tetragonal TiNi₂In (P4/mmm) | HSE06 hybrid DFT | density of electronic states g(E) within roughly 0.2 eV on either side of the Fermi level: 0.289 states/eV per atom | average Fermi velocity: 5.515 10⁵ m/s
tetragonal Nb₂Au (I4/mcm) | WC | reflectance (589 nm): 58.99 % | refractive index at a wavelength of 589 nm: 3.249 | Im(ñ) at 589 nm: 3.693 | refractive index at a wavelength of 193 nm: 1.755 | Im(ñ) at 193 nm: 1.729
orthorhombic MgZnGa₂Al₂O₈ (Imm2), under biaxial strain of -1% in the (001) plane | r2SCAN meta-GGA | calculated Eg (direct): 4.330 eV
C4Cl3CoO4Ge (R3), at 2 GPa | TASK (remark: doubtful) | reciprocal of the direction-averaged inverse hole effective mass: 8.811 m_0
tetragonal GdPd₂Si₂ (I4/mmm), -4.5% [001] uniaxial strain, lateral dimensions fixed | PBEsol+U | density of electronic states g(E) within roughly 0.2 eV on either side of the Fermi level: 0.433 states/eV per atom | spin polarization P close to the Fermi level: -6.18 % | largest atomic spin magnetic moment: 6.902 μB
orthorhombic Cu₂CoSnS₄ (Fmm2) | MACE-MPA-0 (machine-learned potential) | volume per atom: 19.5 Å³ per atom; vs experiment: Cu2CoSnS4 (I-42m): volume 19.63 Å³/atom (diffraction)
Cd5Hg3S8 (P3m1), -0.8% biaxial strain in the (11-20) plane | r2SCAN meta-GGA | strain perpendicular to the (112̄0) plane: 0.947 %
trigonal TiRe₃S₄Se₄ (P3m1) | r2SCAN+D3(BJ) | volume per atom: 19.5 Å³ per atom
cubic MnAl (Pm3̄m), moments aligned in the same direction | DFT-LDA | density of electronic states g(E) within roughly 0.4 eV on either side of the Fermi level: 0.996 states/eV per atom | spin polarization P close to the Fermi level: -74.26 % | largest atomic spin magnetic moment: 1.647 μB; vs experiment: MnAl (τ, P4/mmm): ordered moment 1.94 μB (for Mn)
rhombohedral Nb₃Mo₃PbGe (R3) | r2SCAN+SOC | density of electronic states g(E) within roughly 0.2 eV on either side of the Fermi level: 0.425 states/eV per atom
C2N2S2Se (Pnma) | rVV10 | effective mass of electrons: 0.75 m_0
tetragonal Au₃Mg (I4/mmm), uniaxial [001] strain of +2% | OFR2 | volume per atom: 17.0 Å³ per atom; vs experiment: unstrained Au3Mg (Cmcm): volume 16.92 Å³/atom (diffraction)
monoclinic Sr₂GeO₂S₂ (C2/m) | mBJ | effective mass of electrons: 1.33 m_0
monoclinic BaAg₂SnSe₄ (P2) | MACE-MPA-0 (machine-learned potential) | volume per atom: 28.4 Å³ per atom; vs experiment: BaAg2SnSe4 (I222): volume 27.81 Å³/atom (298 K, diffraction)
monoclinic Si₂SbTe₂Se (Pm) | rVV10 (remark: without LO-TO splitting) | highest-frequency Γ mode without LO–TO splitting: 292 cm^-1
orthorhombic Tl₂PdS₂ (Cmc2₁), lattice fixed to that of K₂PdS₂ | r2SCAN meta-GGA | calculated Eg (direct): 0.674 eV